Calculated properties

Ga3 In4 N3 Sb4 in Cm, under 1.5 GPa | DFT (LDA) | near-Fermi-level density of states (DOS, window half-width ≈ 0.4 eV) 0.148 states/eV per atom
wurtzite SiC | HSE06@PBE | computed energy gap 3.20 eV [measured: band gap = 3.2 eV (2H)]
Bi1 Ge1 Sb1 Se4 in I4̄m2, under 2 GPa | DFT-PBEsol | a-axis lattice constant 5.649 Å | c-axis length 11.13 Å | ρ_calc 6.725 g/cm^3 | average nearest-neighbor distance 2.766 Å | shortest Sb nearest-neighbour distance 2.826 Å | longest Sb bond length in the first coordination shell 2.839 Å
Mg1 O3 Ti1 in C2/c | DFT-PBEsol | ρ_calc 3.493 g/cm^3 | average nearest-neighbor distance 1.853 Å | a-axis lattice constant 9.674 Å | b-axis length 9.022 Å | c-axis length 5.339 Å | lattice angle β of the conventional cell 101.2 deg [measured: Mg1 O3 Ti1 (geikielite, R-3): density = 4.05 g/cm³ (natural mineral, specific gravity)]
Cl1 N1 Zr1 in R3̄m | SevenNet-0+D3(BJ) (machine-learned potential) | cell volume per atom 17.5 Å³/atom [measured: volume = 17.29 Å³/atom (diffraction)]
Nb1 Re1 S4 in P6̄m2 | PBE+D3(BJ) | cell volume per atom 17.7 Å³/atom
Nb2C in P-3m1, +1.6% biaxial strain in the (0001) plane | MACE-MPA-0 (machine-learned potential) | cell volume per atom 14.3 Å³/atom
Hf1 N2 Nb1 in C2 | rSCAN | near-Fermi-level density of states (DOS, window half-width ≈ 0.4 eV) 0.319 states/eV per atom